At the GGA-PBEsol level, tetragonal In2Ga2BAs5 [I-4m2] (+4.5% uniaxial strain along [110]) shows a volume of 23.0 Å³/atom.
At the GGA-PBEsol level, C54 titanium disilicide (+0.8% biaxial strain in the (100) plane) shows a volume of 14.0 Å³/atom. In the lab, unstrained TiSi2 (Fddd) shows a volume of 14.14 Å³/atom (diffraction).
According to GGA-PBEsol, HgCdSe2 [P3m1] has a volume of 28.5 Å³/atom.
At the GGA-PBEsol level, tetragonal W2Rh3Zn [P4/mmm] shows a volume of 14.0 Å³/atom.
According to GGA-PBEsol, tetragonal TiNbCu2Si4 [P4mm] has a volume of 13.6 Å³/atom.
At the MS1 level, full-Heusler LiRh2Si shows a volume of 11.7 Å³/atom.
At the HSE level, rhombohedral CsRbK2CdAs2 [R3m] shows a volume of 43.0 Å³/atom.
At the GGA-PBEsol level, AgAlSe2 [P-4m2] (-0.75% biaxial strain in the (001) plane) shows a volume of 23.9 Å³/atom. As measured, unstrained AgAlSe2 (I-42d) has a volume of 23.83 Å³/atom (diffraction).
At the DFT-LDA level, rhombohedral magnesium hafnate (MgHfO3) [R3c] shows a volume of 11.0 Å³/atom.
At the PET-OMat-S (machine-learned potential) level, orthorhombic FeTeSe [Pmn21] shows a volume of 18.9 Å³/atom.
According to HISS, cubic Zr3TaC [Pm-3m] has a volume of 18.7 Å³/atom.
According to r2SCAN+SOC, tetragonal Mo3CuAl4 [P4/mmm] has a volume of 14.6 Å³/atom.
At the DFT-LDA level, tetragonal NbTiSb [P4/nmm] shows a volume of 18.2 Å³/atom.
At the PET-OMAD-S (machine-learned potential) level, monoclinic Au2Al [C2/m] shows a volume of 16.5 Å³/atom.
At the HSE level, tetragonal Na2LiTaS4 [P-42m] (-1% uniaxial strain along [100]) shows a volume of 36.1 Å³/atom.
At the DFT-LDA level, triclinic LiS8 [P-1] (at 1.5 GPa) shows a volume of 18.3 Å³/atom.
At the r2SCAN+rVV10 level, LaNi3Cu2 [P6/mmm] shows a volume of 14.3 Å³/atom.
At the SevenNet-l3i5 (machine-learned potential) level, monoclinic Ag2In2STe3 [C2] (at 1.5 GPa) shows a volume of 31.0 Å³/atom.
According to SevenNet-l3i5 (machine-learned potential), monoclinic Y4ZrScZn6 [C2/m] has a volume of 21.6 Å³/atom.
According to r²SCAN, BaSr3Mg2As4 [Cm] has a volume of 29.9 Å³/atom.
According to PET-OMat-S (machine-learned potential), hexagonal diamond Si [P63/mmc] (-1.5% biaxial strain in the (0001) plane) has a volume of 19.9 Å³/atom. Experimentally, unstrained Si (Fd-3m) has a volume of 20.02 Å³/atom (diffraction).
At the r2SCAN+D3(BJ) level, hexagonal barium zinc oxysulfide (BaZnOS) [P63mc] shows a volume of 21.1 Å³/atom. Experimentally, BaZnOS (Cmcm) has a volume of 19.47 Å³/atom (240 K, diffraction).
According to HSE, cubic trimanganese silicide (Mn3Si) [Pm-3n] (remark: doubtful) has a volume of 15.4 Å³/atom. As measured, Mn3Si (Fm-3m) has a volume of 11.67 Å³/atom (diffraction).
According to r²SCAN, orthorhombic V6Mo3MnCr2 [Cmmm] has a volume of 13.2 Å³/atom.
According to HSE, tetragonal TiAuGa2 [P4/mmm] has a volume of 15.9 Å³/atom.
According to optB88-vdW, monoclinic ZnSnSSe [P2/m] has a volume of 22.1 Å³/atom.
According to r2SCAN+rVV10, orthorhombic SrAgIn [Imm2] (-0.75% biaxial strain in the (001) plane) has a volume of 26.8 Å³/atom.
At the SevenNet-0 (machine-learned potential) level, monoclinic YSc3Al4Sn4 [Cm] shows a volume of 22.1 Å³/atom.
At the GGA-PBEsol level, B1 indium monophosphide (-0.75% uniaxial strain along [111]) shows a volume of 20.3 Å³/atom. In experiments on unstrained InP (F-43m), the volume is 25.41 Å³/atom (diffraction).
At the PET-OMAD-S (machine-learned potential) level, tetragonal PtCu [P4/nmm] shows a volume of 13.2 Å³/atom.
According to GGA-PBEsol, Cu2B2S3Se [C2] has a volume of 14.4 Å³/atom.
At the Stillinger-Weber (force field) level, cubic cadmium(II) sulfide [F-43m] (-0.5% uniaxial strain along [001]) shows a volume of 24.8 Å³/atom. In the lab, unstrained CdS (F-43m) shows a volume of 24.81 Å³/atom (diffraction).